Q: What does DFT (PBE) give for WMo (Cmmm)?
A: The volume is 15.9 A^3/atom.

Q: What does DFT (PBEsol) give for Sn(Sb) in Al3As2Sb (No. 119) (1 in 5) (remark: doubtful: it includes the strain energy of another functional's geometry)?
A: The substitutional energy is 1.26 eV.

Q: What does r2SCAN meta-GGA give for Li(Mg) in a sheet of magnesium diiodide (MgI2) (1 in 12)?
A: The unit-cell edge length a is 4.165 angstrom, the thickness excluding van der Waals radii is 3.404 angstrom, the average of the 6 shortest interatomic distances from the doping site is 2.983 angstrom and the per-atom area change ΔA/A_0 is -1.017 %.

Q: What does DFT-LDA give for the tetragonal lanthanum carbide (001) surface (No. 139) (16.3 Å film)?
A: The N(E) within ~0.2 eV of E_F is 0.349 states/eV per atom.

Q: What does DFT (PBEsol) give for N(i)⁰ in Ti6SeS5 (No. 187) (36-atom cell)?
A: The N(E) within ~0.4 eV of E_F is 0.585 states/eV per atom.

Q: What does DFT (PBEsol) give for Pb4Se3Te (C2/m)?
A: The formation energy per atom is -0.49 eV atom⁻¹.

Q: What does DFT (PBE) give for the Cs2PdC2 (11-20) surface (No. 164) (11.5 Å film)?
A: The avg. NN distance r_NN is 2.164 angstrom, the film thickness (nucleus to nucleus) is 8.900 angstrom and the shortest interatomic distance is 1.272 angstrom.

Task: estimate the revPBE result for the (010) surface of CsPbBr3 (Pnma) (4.5 Å film).
Answer: CBM depth below vacuum 2.56 eV

Task: estimate the DFT-LDA result for B2 HfRu (No. 221) (remark: doubtful: it includes the strain energy of another functional's geometry).
Answer: formation energy per atom -0.76 eV atom⁻¹
Measurements on it find a formation enthalpy of -184 kJ/mol (by calorimetry).

Task: estimate the r2SCAN meta-GGA result for SnSi5C3Ge3 (No. 8).
Answer: unit-cell edge length a 18.76 angstrom, lattice parameter b 3.545 angstrom, cell parameter along the c axis 6.198 angstrom and angle between the a and c axes of the conventional cell 109.3 degrees

Q: What does HSE06 hybrid DFT give for Ca(K) in KMgP (No. 67) (under -4.5% of biaxial strain in the (110) plane (on the ordered crystal's own axes), 1 in 8)?
A: The calculated largest E_g near the Fermi energy is 2.332 eV and the calculated highest occupied to lowest unoccupied eigenvalue gap is 0.000 eV.

Q: What does DFT (PBEsol) give for Al6PSb4As (No. 6)?
A: The formation energy per atom is -0.20 eV atom⁻¹.

Q: What does DFT-LDA give for the NaLiSb2Se4 (010) surface (No. 8) (14.3 Å film)?
A: The ionization energy is 4.99 eV.

Q: What does DFT-LDA give for TaMoN2 (No. 164)?
A: The N(E) within ~0.2 eV of E_F is 0.395 states/eV per atom and the average Fermi velocity is 6.122 10⁵ m/s.

Task: estimate the revPBE result for the C54-titanium disilicide (010) surface (10.2 Å film) (remark: doubtful: it includes the strain energy of another functional's geometry).
Answer: E_surf 1.78 J m⁻²

Task: estimate the PET-MAD-S 1.6 (machine-learned potential) result for the Pb2SnSe3 (100) surface (No. 71) (6.4 Å film).
Answer: E_surf 0.57 J m⁻²

Q: What does HSE06@PBE give for AlBN2 (No. 8)?
A: The calculated largest E_g near the Fermi energy is 4.255 eV and the calculated highest occupied to lowest unoccupied eigenvalue gap is 4.255 eV.

Task: estimate the DFT (PBE) result for lacunar spinel Mo4GaS8 (No. 216) (remark: doubtful).
Answer: N(E) within ~0.4 eV of E_F 0.368 states/eV per atom and spin polarization near the Fermi level -23.31 %

Q: What does PBE+D3(BJ) give for an ultrathin sheet of In3GaSe3S (No. 8) (2 layers)?
A: The avg. NN distance r_NN is 2.545 angstrom, the thickness excluding van der Waals radii is 13.50 angstrom and the average interlayer distance d is 8.191 angstrom.

Q: What does DFT (PBEsol) give for the InGaSb2 (100) surface (No. 31) (6.7 Å film)?
A: The E_surf is 0.50 J m⁻².

Q: What does WC give for the ZrAlC2 (110) surface (No. 123) (11.4 Å film)?
A: The N(E) within ~0.2 eV of E_F is 0.618 states/eV per atom.

Task: estimate the DFT (PBE) result for the Ba2PtAuAs2 (11-20) surface (No. 187) (8.8 Å film) (remark: doubtful: it includes the strain energy of another functional's geometry).
Answer: E_surf 0.64 J m⁻²

Q: What does HSE06 hybrid DFT give for α-cristobalite silicon dioxide?
A: The calculated electronic band gap is 7.36 eV.
In experiments on SiO2 (amorphous, fused silica), the band gap is 9.0 eV (298 K).

Q: What does SCAN give for Sb(Ge) (3-fold site) in Ge2SiC3 (No. 8) (1 in 12)?
A: The calculated highest occupied to lowest unoccupied eigenvalue gap is 0.000 eV.

Task: estimate the MACE-MPA-0 (machine-learned potential) result for Sc4Pd3PtSb4 (No. 215).
Answer: transverse elastic wave velocity in the polycrystal 2.281 km s⁻¹ and Θ_D (elastic) 273.5 K

Q: What does PBE+D3(BJ) give for Sb(Se) (site 5 of 5) in TiSn2SSe5 (No. 156) (1 in 20)?
A: The substitutional energy is 1.37 eV.

Q: What does HSE06 hybrid DFT give for wurtzite AlAs (P63mc)?
A: The calculated largest E_g near the Fermi energy is 2.435 eV and the calculated highest occupied to lowest unoccupied eigenvalue gap is 2.435 eV.
In the lab, AlAs (F-43m) shows a band gap of 2.16 eV (298 K).

Task: estimate the MACE-MPA-0 (machine-learned potential) result for a neutral Si interstitial in diamond cubic Si (Fd-3m) (54-atom cell, from the pure elements).
Answer: energy of formation 2.94 eV

Q: What does DFT-LDA give for the WCr2Si6 (001) surface (No. 21) (12.8 Å film) (remark: doubtful: it includes the strain energy of another functional's geometry)?
A: The E_surf is 2.22 J m⁻².

Q: What does r2SCAN meta-GGA give for NaLi3C2O6 (No. 12) (remark: doubtful)?
A: The directionally averaged hole effective mass (harmonic mean) is 2.752 mₑ.

Task: estimate the DFT (PBE) result for a neutral In vacancy (4-fold site) in In2CS (R3m) (28-atom cell, from the pure elements).
Answer: energy of formation 2.32 eV

Task: estimate the DFT (PBE) result for the ReSTe (001) surface (No. 216) (15.0 Å film) (remark: doubtful: it includes the strain energy of another functional's geometry).
Answer: E_surf 0.49 J m⁻²